Task: estimate the rev-vdW-DF2 result for hexagonal MoSe2 in P-6m2 (at 1 GPa).
Answer: mean atomic volume 20.6 Å3/atom

Task: estimate the PET-OMat-S (machine-learned potential) result for zinc-blende CdS in F-43m (+1% uniaxial strain along [110]).
Answer: mean atomic volume 26.2 Å3/atom
Measurements on unstrained CdS (F-43m) find a volume of 24.81 Å³/atom (diffraction).

Q: What does rev-vdW-DF2 give for monoclinic ZrTiSe2S2 in P2/m (+1.5% biaxial strain in the (100) plane)?
A: The mean atomic volume is 22.5 Å3/atom.

Q: What does HSE06 give for chalcopyrite ZnGeAs2 in I-42d (+2% biaxial strain in the (100) plane)?
A: The mean atomic volume is 23.2 Å3/atom.
In the lab, unstrained ZnGeAs2 (I-42d) shows a volume of 22.40 Å³/atom (diffraction).

Q: What does r2SCAN give for K4OBr2 in I4/mmm?
A: The mean atomic volume is 31.3 Å3/atom.
In the lab, it shows a volume of 31.25 Å³/atom (diffraction).

Task: estimate the LDA result for rhombohedral AuVF6 in R-3.
Answer: mean atomic volume 12.5 Å3/atom

Task: estimate the PBEsol result for orthorhombic Ta6CN5 in Amm2.
Answer: mean atomic volume 11.4 Å3/atom

Task: estimate the revTPSS result for tetragonal Cd4S2SeTe in P-4m2.
Answer: mean atomic volume 28.8 Å3/atom